With r²SCAN+U, we obtain for a chemically disordered alloy of Ca₀.₆₂₅Gd₀.₃₇₅TiO₃ [Pnma] an atomic volume of 11.4 Å^3/atom.
With r²SCAN, we obtain for a chemically disordered alloy of Zr₀.₂₅Hf₀.₇₅B₂ [P6/mmm] an atomic volume of 10.0 Å^3/atom.
With r²SCAN, we obtain for a random alloy of Co1.5Ni0.5MnSn [Fm-3m] an atomic volume of 13.4 Å^3/atom.
Calculations on a random alloy of V1.75Ga0.25O3 [C2/c] with r²SCAN+U yield an atomic volume of 10.1 Å^3/atom.
With r²SCAN+rVV10, we obtain for Ti₂PoSe₆ [C2/m] an atomic volume of 25.3 Å^3/atom.
Calculations on a random alloy of Hg0.886Mg0.114Te [F-43m] with r²SCAN+rVV10 yield an atomic volume of 34.6 Å^3/atom.
With r²SCAN, we obtain for YPd2In [Fm-3m] an atomic volume of 19.2 Å^3/atom.
With r²SCAN, we obtain for a random alloy of NbFe0.5Rh0.5P [Pnma] an atomic volume of 13.4 Å^3/atom.
With r²SCAN+U, we obtain for Mo₂La₂O₇ [Pnnm] an atomic volume of 13.4 Å^3/atom. Measurements on Mo2La2O7 (Pnnm) find a volume of 13.05 Å³/atom (diffraction).
With r²SCAN, we obtain for a chemically disordered alloy of Sc₁.₂₅Hf₃.₇₅Ge₄ [Pnma] an atomic volume of 18.8 Å^3/atom.
With r²SCAN+U, we obtain for a chemically disordered alloy of Mg₀.₂₅Ni₀.₇₅TiO₃ [R3̄] an atomic volume of 10.2 Å^3/atom.
Calculations on VScO₃ [Pnma] with r²SCAN+U yield an atomic volume of 10.3 Å^3/atom.